First-principles data

| compound | space group | case | functional | remark | electron effective mass [m_e] | expt. |
|---|---|---|---|---|---|---|
| Cd2As2O7 | C2/m | on the lattice of Zn2As2O7 | PBE+D3(BJ) | - | 0.32 | - |
| Fe2Se3O9 | No. 176 | uniaxially strained by +1.5% along [0001] | DFT-r2SCAN | not the ground state | 1.88 | - |
| BiIn3O6 | No. 146 | -1% isotropic strain within the (0001) plane | DFT (LDA) | - | 0.76 | - |
| beta-Ge3N4 | - | uniaxially strained by +3.6% along [1-100] | DFT-PBEsol | - | 0.24 | - |
| CsLiMoO4 | Cm | - | DFT-PBE | doubtful | 3.48 | - |
| AlSc3O6 | No. 146 | uniaxially strained by +3% along [0001] | DFT-PBE | doubtful | 2.44 | - |
| ordered Mg0.25Cd0.25Zn0.5O | No. 6 | uniaxially strained by +1% along [001] | DFT (LDA) | - | 0.17 | - |
| ordered Hf0.75Zr0.25O2 | No. 111 | uniaxial ε_[001] = -3%, ε⊥ = 0 | GLLB-SC | - | 1.06 | - |
| GaAs | - | - | SCAN | - | 0.04 | electron mass = 0.067 m_e (bulk) |
| HfGeSi2O8 | No. 6 | +1.5% isotropic strain within the (010) plane | optB86b-vdW | - | 0.58 | - |
| TaVO5 | No. 6 | pressurized to 4.5 GPa | r2SCAN+rVV10 | doubtful | 1.45 | - |
| ordered SrHf0.5Ti0.5O3 | No. 87 | - | DFT-PBE | doubtful | 0.79 | - |
| PbCaZr2O6 | No. 123 | - | WC | doubtful | 0.70 | - |
| ordered Hf0.5Zr0.5O2 | No. 4 | -2.4% isotropic strain within the (001) plane | DFT-PBEsol | - | 1.30 | - |
| tausonite (SrTiO3) | - | - | GLLB-SC | - | 0.74 | electron mass = 1.8 mₑ (roughly, a density-of-states mass, at light doping, below 9 K, from the electronic specific heat, on Nb-doped single crystals) |
| PbAl2TiO6 | No. 121 | pressurized to 5 GPa | DFT-PBE | - | 1.46 | - |